Computed values

HSE06+D3(BJ) gives a sulfur atom occupying an iodine lattice site (S(I)) (1-fold site) in TeI4 in P-1 (1 in 24) (remark: doubtful: a missing or small moment may come from starting with too little spin, or none) a calculated largest energy gap near the Fermi level of 1.863 eV and a calculated HOMO-LUMO gap of 0.000 eV. DFT (PBEsol) predicts that S substituting for O in Pb2OClI in C2/m (1 in 6) has a calculated largest energy gap near the Fermi level of 1.529 eV and a calculated HOMO-LUMO gap of 1.529 eV. hybrid DFT (HSE06) gives ZrGeO4 in C2/c a calculated largest energy gap near the Fermi level of 5.770 eV and a calculated HOMO-LUMO gap of 5.770 eV. PBE0-1/3 gives a magnesium atom occupying an indium lattice site (Mg(In)) (next to 1 As and 3 Sb) in InAlAsSb in P3m1 (1 in 8) a calculated largest energy gap near the Fermi level of 0.693 eV and a calculated HOMO-LUMO gap of 0.000 eV. hybrid DFT (HSE06) gives NaAuS2O8 in P21/c a calculated largest energy gap near the Fermi level of 3.689 eV and a calculated HOMO-LUMO gap of 3.689 eV. GW (G0W0 from HSE06) predicts that a neutral H interstitial in BaHOCl in Pnma (32-atom cell) has a calculated largest energy gap near the Fermi level of 5.319 eV and a calculated HOMO-LUMO gap of 1.949 eV. hybrid DFT (HSE06) predicts that a neutral bromine vacancy defect (Vac(Br)) (site 3 of 4) in MoBr3 in Pmmn (32-atom cell) (remark: doubtful) has a calculated largest energy gap near the Fermi level of 1.763 eV. When Ga2O3 (R-3c) is measured, the band gap is 5.1 eV (α, corundum). r2SCAN+D3(BJ) gives corundum-type Ga2O3 a calculated largest energy gap near the Fermi level of 3.635 eV and a calculated HOMO-LUMO gap of 3.635 eV. MVS predicts that a neutral Al vacancy (site 1 of 3) in Ga4Al3P4As3 in R3m (42-atom cell) has a calculated largest energy gap near the Fermi level of 1.838 eV and a calculated HOMO-LUMO gap of 0.000 eV. When undoped Sr2Sb2O2S3 (P21/c) is measured, the band gap is 2.44 eV (powder, diffuse reflectance). DSH gives a neutral oxygen vacancy defect (Vac(O)) in Sr2Sb2O2S3 in C2/m (27-atom cell) a calculated largest energy gap near the Fermi level of 1.632 eV and a calculated HOMO-LUMO gap of 1.632 eV. In the lab, Sn3O4 (P21/c) shows a band gap of 2.46 eV (powder, nanostructure, UV-vis diffuse reflectance). HSE06+D3 gives a zirconium atom occupying a tin lattice site (Zr(Sn)) (6-fold site) in Sn3O4 in P21/c (16.7% Zr) a calculated largest energy gap near the Fermi level of 2.581 eV and a calculated HOMO-LUMO gap of 2.581 eV. RS-DDH predicts that Ba2TiSnO6 in Fm-3m has a calculated largest energy gap near the Fermi level of 4.681 eV and a calculated HOMO-LUMO gap of 4.681 eV. hybrid DFT (HSE06) gives GaSeS in P1 a calculated largest energy gap near the Fermi level of 1.842 eV and a calculated HOMO-LUMO gap of 1.842 eV. Measurements on undoped CuCNS (P63mc) find a band gap of 3.6 eV. hybrid DFT (HSE06) gives B substituting for Cu in CuCNS in P63mc (1 in 8) a calculated largest energy gap near the Fermi level of 0.849 eV, a calculated HOMO-LUMO gap of 0.000 eV, a total magnetic moment per cell of 2 μB and a maximum atom-resolved spin moment of 0.249 μB. AK13 predicts that a neutral tellurium vacancy defect (Vac(Te)) (site 2 of 4) in MgCd5S2Te4 in P1 (24-atom cell) has a calculated largest energy gap near the Fermi level of 1.557 eV and a calculated HOMO-LUMO gap of 1.557 eV. MS0 gives an oxygen atom occupying a fluorine lattice site (O(F)) in Na2TiF6 in P-31m (1 in 18) a calculated largest energy gap near the Fermi level of 2.256 eV and a calculated HOMO-LUMO gap of 2.256 eV. hybrid DFT (HSE06) predicts that a neutral copper vacancy defect (Vac(Cu)) in KMgCuS2 in P2/c (40-atom cell) has a calculated largest energy gap near the Fermi level of 1.974 eV, a calculated HOMO-LUMO gap of 1.657 eV, a total magnetic moment per cell of 1 μB and a maximum atom-resolved spin moment of 0.289 μB. DD-r2SCANH gives Ga6PAs5 in P-4m2 a calculated largest energy gap near the Fermi level of 1.452 eV and a calculated HOMO-LUMO gap of 1.452 eV. DFT (PBEsol) gives a chlorine atom occupying an oxygen lattice site (Cl(O)) (next to 2 B) in okayamalite (Ca2B2SiO7) (1 in 28) a calculated largest energy gap near the Fermi level of 5.194 eV and a calculated HOMO-LUMO gap of 0.000 eV. hybrid DFT (HSE06) predicts that a tantalum atom occupying a germanium lattice site (Ta(Ge)) in stannite-type Cu2ZnGeTe4 (1 in 4) (remark: doubtful: a missing or small moment may come from starting with too little spin, or none) has a calculated largest energy gap near the Fermi level of 0.427 eV, a calculated HOMO-LUMO gap of 0.000 eV, a total magnetic moment per cell of 0.000 μB and a maximum atom-resolved spin moment of 0.000 μB. hybrid DFT (HSE06) gives Zn7S3Te4 in Imm2 a calculated largest energy gap near the Fermi level of 1.546 eV and a calculated HOMO-LUMO gap of 1.546 eV. DD-r2SCANH predicts that LaOH in R-3m has a calculated largest energy gap near the Fermi level of 4.954 eV and a calculated HOMO-LUMO gap of 4.954 eV. Experimentally, undoped Lu2SiO5 (C2/c) has an optical gap of 6.6 eV (8 K). hybrid DFT (HSE06) predicts that Ge substituting for Si in Lu2SiO5 in P21/c (1 in 4) has a calculated largest energy gap near the Fermi level of 5.935 eV and a calculated HOMO-LUMO gap of 5.935 eV. RS-DDH predicts that Sr2Ca2SbBiO in I4mm has a calculated largest energy gap near the Fermi level of 1.448 eV and a calculated HOMO-LUMO gap of 1.448 eV. Measurements on undoped SrTiO3 (I4/mcm) find a band gap of 3.2 eV (single crystal, 4.2 K, spectroscopic ellipsometry). HISS gives a hydrogen atom occupying an oxygen lattice site (H(O)) (6-fold site) in tetragonal SrTiO3 (1 in 24) a calculated largest energy gap near the Fermi level of 3.891 eV and a calculated HOMO-LUMO gap of 0.000 eV. HSE06+D3(BJ) predicts that PbBrI in R-3m has a calculated largest energy gap near the Fermi level of 2.816 eV and a calculated HOMO-LUMO gap of 2.816 eV. Measurements on undoped AgInTe2 (chalcopyrite, I-42d) find a band gap of 0.96 eV. HISS gives Mo substituting for Ag in AgInTe2 in I-42d (10% Mo) (remark: doubtful: the run may have ended in a false, metastable or unconverged electronic or spin state) a calculated largest energy gap near the Fermi level of 0.935 eV, a total magnetic moment per cell of 1 μB and a maximum atom-resolved spin moment of 0.049 μB. DFT (r2SCAN) predicts that a barium atom occupying a potassium lattice site (Ba(K)) in FrK2As in Fm-3m (1 in 16) has a calculated largest energy gap near the Fermi level of 1.060 eV and a calculated HOMO-LUMO gap of 0.000 eV. hybrid DFT (HSE06) gives Pb6SSe2Te3 in P3m1 a calculated largest energy gap near the Fermi level of 0.863 eV and a calculated HOMO-LUMO gap of 0.863 eV. r2SCAN0 gives Ca3RuO6 in R-3 (remark: doubtful: the cells may be in different spin or electronic states, so their differences needn't come from the stated change) a calculated largest energy gap near the Fermi level of 1.566 eV, a calculated HOMO-LUMO gap of 1.566 eV and a maximum atom-resolved spin moment of 1.923 μB. TASK gives Tl substituting for Hg (site 1 of 2) in Cd5Hg3Te8 in Fmm2 (1 in 6) a calculated largest energy gap near the Fermi level of 0.415 eV and a calculated HOMO-LUMO gap of 0.000 eV. HSE06+D3(BJ) predicts that Ca2Bi2Se5 in P-3m1 has a calculated largest energy gap near the Fermi level of 1.464 eV and a calculated HOMO-LUMO gap of 1.464 eV.